First-principles data

Formula; Space group; Method; r²SCAN bandgap including SOC [eV]; experiment
BaRb2Se4Zn2; #12; r2SCAN+SOC; 1.97; -
BaSi2-type Ge2Sr; -; r2SCAN+SOC; 0.64; -
Cu2MgSe2; #4; r2SCAN+SOC; 0.42; -
CdHK2P; #11; r2SCAN+SOC; 1.67; -
Cl4F2HfRb2; #12; r2SCAN+SOC; 4.72; -
C6H3ONCl4; P-1; r2SCAN+SOC; 2.40; -
C27H26O5S; #1; r2SCAN+SOC; 3.80; -
Rb2AgInCl6 double perovskite; Fm-3m; r2SCAN+SOC; 1.51; -
C6H9N3O5S; #9; r2SCAN+SOC; 4.15; -
Au2Cl2Se; #2; r2SCAN+SOC; 0.29; -
Cd2OTe; #122; r2SCAN+SOC; 0.00; -
Rb4SiSe4; P42/nmc; r2SCAN+SOC; 2.63; -
Be3Cd4O12SeSi3; #218; r2SCAN+SOC; 3.47; -
BaO4U; #57; r2SCAN+SOC; 1.87; -
GaLiO8W2; #13; r2SCAN+SOC; 3.61; -
B6Ba3H2O13; #7; r2SCAN+SOC; 5.46; -
CsCO2N6; P21/c; r2SCAN+SOC; 3.46; -
Ac3N5O2Ta2; #139; r2SCAN+SOC; 0.78; -
IInO8Sc2; #65; r2SCAN+SOC; 2.30; -
As2Rb3Sc; #72; r2SCAN+SOC; 1.04; -
PbYCuTe3; Cmcm; r2SCAN+SOC; 0.37; -
AsBaGaO; #186; r2SCAN+SOC; 1.25; -
MgCdSe2; I-42d; r2SCAN+SOC; 2.05; -
AlTeS3; P21/c; r2SCAN+SOC; 0.44; -
OsTc2O8; P-3m1; r2SCAN+SOC; 0.29; -
Li2BeSiO4; C2221; r2SCAN+SOC; 6.58; -
Ge3Li4O10Si; #1; r2SCAN+SOC; 4.60; -
C16H16Cl2N4O6; P-1; r2SCAN+SOC; 2.74; -
I2NbSeTe; #12; r2SCAN+SOC; 0.69; -
SSb2Se2; #160; r2SCAN+SOC; 0.40; SSb2Se2 (alloy, Pnma): band gap = 1.25 eV (nanostructure, optical absorption)
Aurivillius-phase BaBi2Nb2O9; -; r2SCAN+SOC; 1.89; band gap = 3.2 eV (powder, UV-visible absorption)
B2BaO4; #60; r2SCAN+SOC; 5.26; B2BaO4 (β, R3c): band gap = 6.24 eV (single crystal, 298 K, indirect, optical absorption edge)